{"compound": "Ga₃IrSc₃", "space_group": "C2/m", "method": "r2SCAN", "mean atomic volume [Å³ per atom]": 18.8}
{"compound": "AuCsP₂S₇", "space_group": "C2/c", "method": "r²SCAN+rVV10", "mean atomic volume [Å³ per atom]": 26.1}
{"compound": "C₁₃H₁₄FNO₂S₂Si", "space_group": "P1̄", "method": "r²SCAN+rVV10", "mean atomic volume [Å³ per atom]": 10.8}
{"compound": "RhAg₂F₈", "space_group": "C2/m", "method": "r2SCAN", "mean atomic volume [Å³ per atom]": 13.8}
{"compound": "Ba₅P₂OSe", "space_group": "Cmc2₁", "method": "r²SCAN+rVV10", "mean atomic volume [Å³ per atom]": 32.0}
{"compound": "In₄La₃Ca", "space_group": "P4/mmm", "method": "r2SCAN", "mean atomic volume [Å³ per atom]": 30.2}
{"compound": "Tl2AcPu3O12", "space_group": "C2/m", "method": "r²SCAN+U", "mean atomic volume [Å³ per atom]": 17.2}
{"compound": "Sr3YCoO6", "space_group": "R-3c", "method": "r²SCAN+U", "mean atomic volume [Å³ per atom]": 13.7}
{"compound": "NbNiCsO₂F₄", "space_group": "C2", "method": "r²SCAN+U", "mean atomic volume [Å³ per atom]": 16.1}
{"compound": "MgLaCa₂", "space_group": "P4mm", "method": "r2SCAN", "mean atomic volume [Å³ per atom]": 37.2}
{"compound": "SmNaSiO₄", "space_group": "Pnma", "method": "r2SCAN", "mean atomic volume [Å³ per atom]": 13.7}
{"compound": "Ba2SrSnO", "space_group": "Imma", "method": "r²SCAN+rVV10", "mean atomic volume [Å³ per atom]": 30.5}
{"compound": "Sn₅Co₆Dy₃", "space_group": "Immm", "method": "r2SCAN", "mean atomic volume [Å³ per atom]": 18.5}
{"compound": "In₂TbPmTe₄", "space_group": "P2/m", "method": "r²SCAN+rVV10", "mean atomic volume [Å³ per atom]": 33.9}
{"compound": "RuBi₂AgO₆", "space_group": "R3", "method": "r2SCAN", "mean atomic volume [Å³ per atom]": 14.0}
{"compound": "U₂BaB₂O₁₀", "space_group": "C2/m", "method": "r2SCAN", "mean atomic volume [Å³ per atom]": 16.4}
{"compound": "C₂₄H₁₆Cl₂CuN₂O₄", "space_group": "P1̄", "method": "r²SCAN+rVV10", "mean atomic volume [Å³ per atom]": 10.6}
{"compound": "CeOSe", "space_group": "P4/nmm", "method": "r2SCAN", "mean atomic volume [Å³ per atom]": 18.1}
{"compound": "Sc2PdAuGa4", "space_group": "Amm2", "method": "r2SCAN", "mean atomic volume [Å³ per atom]": 17.1}
{"compound": "AlPd₁₂Hf₃", "space_group": "P4/mmm", "method": "r2SCAN", "mean atomic volume [Å³ per atom]": 15.5}
{"compound": "YCeCl₅", "space_group": "P2₁/m", "method": "r²SCAN+U", "mean atomic volume [Å³ per atom]": 26.3}
{"compound": "orthorhombic Y₃Ge₅", "method": "r2SCAN", "mean atomic volume [Å³ per atom]": 21.5}
{"compound": "C₇H₁₄N₄O₅S", "space_group": "P1", "method": "r²SCAN+rVV10", "mean atomic volume [Å³ per atom]": 8.3, "experiment": "volume 8.71 Å³/atom (298 K, diffraction)"}
{"compound": "InZn₃La", "space_group": "Cmme", "method": "r2SCAN", "mean atomic volume [Å³ per atom]": 21.0}